{"formula": "AlB2-type chromium diboride", "xc": "RPBE", "remark": "in its own antiferromagnetic order", "magnetic moment per atom [μB per atom]": 0.00}
{"formula": "CdI2-type germanium diiodide", "experimental value": "formation enthalpy -88.002 kJ/mol (298 K)", "xc": "HSE06, corrected for spin-orbit coupling", "heat of formation [eV per atom]": -0.32}
{"formula": "green phase CuDy2BaO5", "xc": "hybrid DFT (HSE06)", "remark": "4f levels left out", "calculated E_g (direct) [eV]": 3.77}
{"formula": "YAB (YAl3(BO3)4)", "sg": "R32", "experimental value": "C11 404.7 GPa (295 K, ultrasonic pulse-echo), C12 211.4 GPa (295 K, ultrasonic pulse-echo), C13 97.5 GPa (295 K, ultrasonic pulse-echo)", "xc": "PBE0", "orientation-averaged shear modulus G [GPa]": 91.1, "E_iso [GPa]": 238, "isotropic Poisson ratio ν": 0.306, "elastic stiffness c11 [GPa]": 417, "elastic stiffness c12 [GPa]": 213, "elastic stiffness c13 [GPa]": 97.4}
{"formula": "Rh2TiSn", "sg": "I4/mmm", "xc": "r2SCAN+D4", "a [angstrom]": 4.107, "c [angstrom]": 7.294}
{"formula": "rock-salt tin telluride", "sg": "Fm-3m, no. 225", "experimental value": "a = 6.313 Å (fcc, 298 K)", "xc": "r2SCAN0", "a [angstrom]": 6.351}
{"formula": "Ru3Ba4O10", "sg": "Cmce, no. 64", "xc": "revTPSS", "heat of formation [eV per atom]": -1.97}
{"formula": "alpha-zirconium monosilicide", "sg": "Pnma, no. 62", "experimental value": "a = 6.968, b = 3.778, c = 5.291 Å (diffraction, on the paper's own axes)", "xc": "optB88-vdW", "a [angstrom]": 7.034, "cell parameter along the b axis [angstrom]": 3.805, "c [angstrom]": 5.328}
{"formula": "Rb2In2(Te4O10)(TeO3)2", "sg": "P-1", "experimental value": "volume 17.27 Å³/atom (298 K, diffraction)", "xc": "RPBE", "cell volume per atom [A^3/atom]": 20.1}
{"formula": "ZnCr2Se4", "sg": "Fd-3m", "experimental value": "saturation moment per atom 0.82 μB (spinel, in a saturating field, 5 K, magnetometry)", "xc": "MS2", "magnetic moment per atom [μB per atom]": 0.86}
{"formula": "Bi7O5F11", "sg": "C2", "case": "on the r2SCAN structure", "experimental value": "band gap 4.05 eV (UV-vis diffuse reflectance)", "xc": "LC-ωPBE", "calculated E_g (direct) [eV]": 10.39}
{"formula": "AlHfAu2", "sg": "Fm-3m, no. 225", "xc": "DFT (r2SCAN)", "heat of formation [eV per atom]": -0.53}
{"formula": "marcasite-type OsAs2", "experimental value": "a = 5.406, b = 6.175, c = 2.994 Å (298 K, diffraction, on the paper's own axes)", "xc": "DFT-PBEsol", "cell parameter along the b axis [angstrom]": 6.188, "c [angstrom]": 3.008}
{"formula": "tetragonal calcium tungstate", "case": "at the r2SCAN geometry", "experimental value": "electronic permittivity 3.75 (scheelite, along c)", "xc": "r2SCAN with independent particles and r2SCAN's gap", "high-frequency dielectric constant": 4.26}
{"formula": "zinc gallate spinel", "case": "at the r2SCAN geometry", "xc": "DD-RSH-CAM with spin-orbit coupling", "calculated E_g [eV]": 5.84}
{"formula": "cubic scandium oxide", "sg": "Ia-3, no. 206", "case": "at the r2SCAN geometry", "experimental value": "band gap 5.7 eV", "xc": "evGW0", "calculated E_g [eV]": 6.95}
{"formula": "cubic perovskite europium titanate", "xc": "LAK", "heat of formation [eV per atom]": -3.42}
{"formula": "Ni3B", "sg": "Pnma", "experimental value": "formation enthalpy -88.9 kJ/mol (orthorhombic, 298 K)", "xc": "vdW-DF-cx", "heat of formation [eV per atom]": -0.28}
{"formula": "magnesium tetraboride", "sg": "Pnma, no. 62", "experimental value": "volume 9.04 Å³/atom (diffraction)", "xc": "vdW-DF3-opt2", "cell volume per atom [A^3/atom]": 8.9}
{"formula": "Co2Na7O6", "sg": "C2/c, no. 15", "xc": "PBE+U", "remark": "in its own antiferromagnetic order", "magnetic moment per atom [μB per atom]": 0.00}
{"formula": "beta-nickel(II) sulfide", "xc": "PBE+U", "magnetic moment per atom [μB per atom]": 0.27}
{"formula": "Ti2Ga", "sg": "P63/mmc", "xc": "DFT-PBE", "μ_spin(Ti) [Bohr magnetons]": 0.00}
{"formula": "elpasolite cesium silver bismuth bromide", "xc": "r2SCAN+D3", "remark": "the highest polar mode's", "frequency of the q = 0 transverse optical mode [cm⁻¹]": 146}
{"formula": "zircon-type europium orthovanadate", "xc": "AM05", "cell volume per atom [A^3/atom]": 13.9}